Computed values

Task: estimate the PET-MAD-S 1.6 (machine-learned potential) result for RbTaCl6 in R-3m, no. 166.
Answer: ΔEf -1.83 eV atom⁻¹
Experiment gives RbTaCl6 (phase not stated) a formation enthalpy of -1363.9 kJ/mol (single crystal, 298 K).

Q: What does MACE-MPA-0 (machine-learned potential) give for AgIn6Bi in P4/mmm, no. 123 (remark: doubtful: it relaxed to a cell whose proportions differ from the given one's by over 8%)?
A: The ΔEf is 0.03 eV atom⁻¹.

Q: What does LDA give for L12 LuGa3?
A: The ΔEf is -0.54 eV atom⁻¹.
Experiment gives it a formation enthalpy of -209 kJ/mol (high-temperature direct synthesis calorimetry).

Task: estimate the r²SCAN result for Pt4AuNi5 in P4/mmm, no. 123 (remark: doubtful).
Answer: ΔEf -0.08 eV atom⁻¹

Task: estimate the vdW-DF2 result for Cs2TlAlCl6 in Fm-3m.
Answer: ΔEf -2.18 eV atom⁻¹

Q: What does HSE06 give for MgIrSn2 in Cmcm, no. 63 (remark: doubtful: it includes the strain energy of another functional's geometry)?
A: The ΔEf is -0.43 eV atom⁻¹.

Q: What does r²SCAN+rVV10 give for Cu2CdSnO4 in C2 (remark: doubtful: it includes the strain energy of another functional's geometry)?
A: The ΔEf is -0.87 eV atom⁻¹.

Task: estimate the LDA result for SnGe4C in Cm, no. 8 (remark: doubtful: it includes the strain energy of another functional's geometry).
Answer: ΔEf 0.39 eV atom⁻¹

Task: estimate the r²SCAN result for copper indium telluride in Pmn21, no. 31.
Answer: ΔEf -0.32 eV atom⁻¹
As measured, CuInTe2 (I-42d) has a formation enthalpy of -107.1 kJ/mol.

Q: What does r²SCAN give for ScTiFe2 in P4/mmm, no. 123 (remark: doubtful)?
A: The ΔEf is -0.06 eV atom⁻¹.

Task: estimate the SevenNet-l3i5 (machine-learned potential) result for MnCoGe in I4mm, no. 107 (remark: doubtful: it relaxed to a cell whose proportions differ from the given one's by over 8%).
Answer: ΔEf -0.12 eV atom⁻¹

Q: What does r²SCAN give for Ir2GaB in Cmcm, no. 63?
A: The ΔEf is -0.33 eV atom⁻¹.